Na2SbB3O8 (P21/c): calculated and measured properties

Volume
- calculated, r2SCAN meta-GGA: 11.03 Å³/atom
- experiment: 11.00 Å³/atom (293 K, diffraction)